Computed values

When monoclinic As₂OSe₂ (P2₁) is calculated with rVV10, the hole effective mass mh* harmonically averaged over directions is 0.159 m_0, the G_VRH is 14.12 GPa, the E_VRH is 35.38 GPa, the ω_max(Γ) of the simulation cell is 666.6 cm⁻¹ and the Poisson's ratio (Voigt–Reuss–Hill average) is 0.253.
When tetragonal RuTaO₄ (I4₁md) is calculated with HSE06 (remark: without LO-TO splitting), the top zone-centre optical mode is 853 cm⁻¹.
We ran r2SCAN0+SOC on rhombohedral Cd₄HgS₄Se (R3m) and found that its calculated lowest direct bandgap is 2.158 eV.
We ran PET-OMat-S (machine-learned potential) on tetragonal Zr₄PdAu (P4/mmm) and found that its G_VRH is 39.30 GPa, its E_VRH is 105.8 GPa, its elastic tensor component C11 is 172.7 GPa, its elastic tensor component C12 is 75.87 GPa, its elastic tensor component C13 is 102.8 GPa and its elastic tensor component C33 is 124.7 GPa.
Experiment gives MgO (Fm-3m) a volume of 9.44 Å³/atom (diffraction). We ran HSE06 on rhombohedral MgO (R3m) and found that its cell volume per atom is 11.8 Å³/atom.
We ran rev-vdW-DF2 on triclinic Nb₂TiSnS₈ (P1̄) and found that its density of states within about 0.4 eV of the Fermi energy is 0.432 states/eV per atom.
We ran LDA on CsTiO6Br (P312) and found that its elastic tensor component C33 is 71.18 GPa, its elastic tensor component C44 is 18.17 GPa, its Poisson's ratio (Voigt–Reuss–Hill average) is 0.329, its isotropic aggregate VP is 4.825 km s⁻¹, its polycrystalline transverse sound velocity is 2.435 km s⁻¹ and its elastic Debye temperature θD is 323.4 K.
In the lab, MoB2 (P6/mmm) shows a = 3.05, c = 3.113 Å (AlB2 type) and a density of 7.78 g/cm³ (hexagonal, theoretical density). We ran r²SCAN on alpha-MoB₂ and found that its unit-cell parameter a is 3.013 Å, its unit cell dimension c is 3.333 Å, its mass density is 7.449 g/cm3, its average nearest-neighbour interatomic distance is 1.963 Å and its mean nearest-neighbour (NN) distance of molybdenum for a coordination number of 12 is 2.409 Å.